DFT results

We ran SevenNet-l3i5 (machine-learned potential) on AgPt (space group P4/mmm, #123) and found that its mean atomic volume is 17 A^3/atom.
When PdF2 (space group Pa-3) is calculated with PET-OMAD-S (machine-learned potential), the mean atomic volume is 12 A^3/atom. As measured, PdF2 (P42/mnm) has a volume of 13.87 Å³/atom (diffraction).
When AsTeU (space group P4/nmm, #129) is calculated with HSE06 hybrid DFT (remark: doubtful: the cells may be in different spin or electronic states, so their differences needn't come from the stated change), the mean atomic volume is 26 A^3/atom. When it is measured, the volume is 25.36 Å³/atom (diffraction).
We ran SevenNet-0 (machine-learned potential) on CoMn3 (space group P4/nmm) and found that its mean atomic volume is 11 A^3/atom.
When AlAs2In4N3 (space group Cm, #8) (+2% uniaxial deformation along [010]) is calculated with HSE06 hybrid DFT, the mean atomic volume is 18 A^3/atom.
When Br6MnRu (space group C2/m, #12) (biaxially strained by -1.6% in the (010) plane) is calculated with rev-vdW-DF2, the mean atomic volume is 26 A^3/atom.
When ordered TaW4.5Mo0.5 (space group P-3m1, #164) (biaxially strained by +0.8% in the (11-20) plane) is calculated with PET-OMAD-S (machine-learned potential), the mean atomic volume is 16 A^3/atom.
When Al2LaLuO6 (space group P-3m1, #164) is calculated with r2SCAN meta-GGA, the mean atomic volume is 12 A^3/atom.
We ran DFT (PBEsol) on AsIn3S3 (space group Cm, #8) and found that its mean atomic volume is 27 A^3/atom.
When C4MnNS5 (space group C2/c) (at 1 GPa) is calculated with r²SCAN+rVV10, the mean atomic volume is 20 A^3/atom.
When CdPb2S4Sn (space group R-3m, #166) is calculated with HISS, the mean atomic volume is 24 A^3/atom.
When ordered Cd0.2Hg0.8Se0.4Te0.6 (space group C2/m, #12) (1.5 GPa) is calculated with PET-MAD-S 1.6 (machine-learned potential), the mean atomic volume is 26 A^3/atom.